With MACE-MPA-0 (machine-learned potential), we obtain for ZrCrN2 in No. 164 (remark: not the ground state; without LO-TO splitting) a highest Γ-point phonon frequency of 477 cm⁻¹.

With GGA-PBE, we obtain for Pb2CdF6 in No. 139 (remark: without LO-TO splitting) a highest Γ-point phonon frequency of 369 cm⁻¹.

Calculations on cubic SrTiO3 in Pm-3m (+0.8% biaxial strain in the (001) plane) with DFT-LDA (remark: without LO-TO splitting) yield a highest Γ-point phonon frequency of 561 cm⁻¹. In the lab, unstrained SrTiO3 (cubic perovskite, Pm-3m) shows a highest zone-centre phonon of 546.1 cm⁻¹ (single crystal, 300 K, FTIR reflectivity).

Calculations on cubic perovskite RbCdF3 with PET-MAD-S 1.6 (machine-learned potential) (remark: without LO-TO splitting) yield a highest Γ-point phonon frequency of 429 cm⁻¹.

With PET-OMat-S (machine-learned potential), we obtain for PbSiCSn in No. 25 (remark: without LO-TO splitting) a highest Γ-point phonon frequency of 847 cm⁻¹.

Calculations on double perovskite Cs2AgInBr6 in Fm-3m with GGA-PBE (remark: without LO-TO splitting) yield a highest Γ-point phonon frequency of 154 cm⁻¹.

Calculations on CdI2-type SnSe2 (ε_[0001] = -2.25%, uniaxial) with MACE-MPA-0+D3(BJ) (machine-learned potential) (remark: without LO-TO splitting) yield a highest Γ-point phonon frequency of 211 cm⁻¹.

With PET-OMat-S (machine-learned potential), we obtain for LiRuCd2 in No. 225 (remark: without LO-TO splitting) a highest Γ-point phonon frequency of 310 cm⁻¹.

With GGA-PBEsol, we obtain for orthorhombic BaH2 (remark: without LO-TO splitting) a highest Γ-point phonon frequency of 967 cm⁻¹.

With rev-vdW-DF2, we obtain for SnPt2S6 in No. 162 (remark: without LO-TO splitting) a highest Γ-point phonon frequency of 333 cm⁻¹.

With rigid-ion Morse (force field), we obtain for Ba2CaSn3O9 in Amm2 (remark: doubtful; without LO-TO splitting) a highest Γ-point phonon frequency of 786 cm⁻¹.

With DFT-LDA, we obtain for half-Heusler LiZnP (remark: without LO-TO splitting) a highest Γ-point phonon frequency of 386 cm⁻¹. As measured, it has a highest zone-centre phonon of 363 cm⁻¹ (Raman scattering).

Calculations on IrSi2 in No. 225 (ε_[001] = +2.4%, uniaxial) with r²SCAN (remark: without LO-TO splitting) yield a highest Γ-point phonon frequency of 317 cm⁻¹.

Calculations on InGaNAs in No. 160 with PET-OMat-S (machine-learned potential) (remark: without LO-TO splitting) yield a highest Γ-point phonon frequency of 493 cm⁻¹.

With PET-MAD-S 1.6 (machine-learned potential), we obtain for GaB4N3As2 in No. 160 (remark: without LO-TO splitting) a highest Γ-point phonon frequency of 1128 cm⁻¹.

With GGA-PBEsol, we obtain for Ca6ZrO8 in Fm-3m (remark: without LO-TO splitting) a highest Γ-point phonon frequency of 597 cm⁻¹.

With SevenNet-l3i5 (machine-learned potential), we obtain for CoPtNi2Si4 in No. 6 (remark: without LO-TO splitting) a highest Γ-point phonon frequency of 383 cm⁻¹.

With PET-OMat-S (machine-learned potential), we obtain for V4HCl in No. 2 (remark: without LO-TO splitting) a highest Γ-point phonon frequency of 875 cm⁻¹.

With GGA-PBEsol, we obtain for ordered SrZr0.5Ti0.5O3 in No. 99 (remark: without LO-TO splitting) a highest Γ-point phonon frequency of 786 cm⁻¹.

With GGA-PBEsol, we obtain for Si2CO6 in No. 21 (remark: without LO-TO splitting) a highest Γ-point phonon frequency of 1263 cm⁻¹.

With Stillinger-Weber (force field), we obtain for Zn5STe4 in R3m (remark: without LO-TO splitting) a highest Γ-point phonon frequency of 399 cm⁻¹.

Calculations on hexagonal YAlO3 with GGA-PBE (remark: without LO-TO splitting) yield a highest Γ-point phonon frequency of 828 cm⁻¹.

Calculations on Ru with GFN1-xTB (tight binding) (remark: without LO-TO splitting) yield a highest Γ-point phonon frequency of 202 cm⁻¹.

With GGA-PBEsol, we obtain for Cs2SnI6 double perovskite (+1.5% biaxial strain in (001), no Poisson relaxation) (remark: without LO-TO splitting) a highest Γ-point phonon frequency of 157 cm⁻¹.